Computed values

TiZrS4 (P3m1, trigonal) (uniaxially strained by -0.75% along [11-20]) was studied in PET-MAD-S 1.6+D3(BJ) (machine-learned potential) (remark: without LO-TO splitting), where its highest Γ-point phonon frequency equals 384 1/cm. Within Vashishta (force field), SiO2 (silica) (C2/c, monoclinic) ((001) plane strained biaxially by -2.25%) is found to have an average volume per atom of 14 Å³ per atom. Experiment gives unstrained SiO2 (C2/c) a volume of 17.22 Å³/atom (diffraction). AlCu (P4/mmm, tetragonal) ((001) plane strained biaxially by +2.25%) was studied in DFT-PBEsol, where its out-of-plane strain normal to (001) equals -2.999 %. MgCdZn2O4 (Amm2, orthorhombic) ((001) plane strained biaxially by -2.4%) was studied in PBEsol+D3(BJ), where its effective mass of electrons equals 0.17 m_e. Ba2Zr2Ti3O12 (R-3, rhombohedral) (uniaxially strained by +1.5% along [11-20]) was studied in DFT-PBEsol, where its energy difference ΔE with respect to the unstrained lattice equals 1.681 meV/atom and its tension-positive uniaxial stress equals 2.970 GPa. zinc-blende AlP (F-43m) was studied in PBE+D3, where its one-third of the trace of the high-frequency dielectric tensor equals 8.091, its direction-averaged n(0) equals 2.844 and its refractive index difference ne − no equals 0.000. In experiments on it, the electronic permittivity is 7.54 and the refractive index is 3 (zincblende, at 500 nm). Within PBE+D3(BJ), ZrS2 (zirconium disulfide) (P-3m1, trigonal) is found to have a unit-cell parameter a of 3.634 Å, a c-axis lattice parameter of 5.717 Å, a crystal density of 3.946 g/cm3, a mean NN distance of 2.557 Å, a shortest Zr nearest-neighbour distance of 2.557 Å and a longest Zr bond length in the first coordination shell of 2.557 Å. Measurements on ZrS2 (P-3m1) find a = 3.663, c = 5.821 Å (trigonal layered 1T, literature experiment) and a density of 3.87 g/cm³ (C6 (CdI2 type), 298 K). half-Heusler TiPtGe (F-43m) (-0.8% biaxial strain in the (001) plane) was studied in WC, where its computed minimum direct energy gap equals 1.788 eV. Within DFT-PBEsol, MgCdZn2S4 (P3m1) (-1% biaxial strain in the (0001) plane) is found to have an energy difference ΔE with respect to the unstrained lattice of 1.575 meV/atom and a half-trace of the in-plane stress tensor (compression negative) of -1.194 GPa. Cd3Ag2Cu7 (P-4m2, tetragonal) was studied in AM05 (remark: doubtful: it includes the strain energy of another functional's geometry), where its E_form equals 0.1 eV per atom. WNbSe4 (P-6m2, hexagonal) was studied in DFT (LDA) (remark: doubtful: it includes the strain energy of another functional's geometry), where its E_form equals -0.7 eV per atom. Ge2V2Te5 (P-3m1, trigonal) was studied in rVV10, where its computed band gap equals 0.0 eV.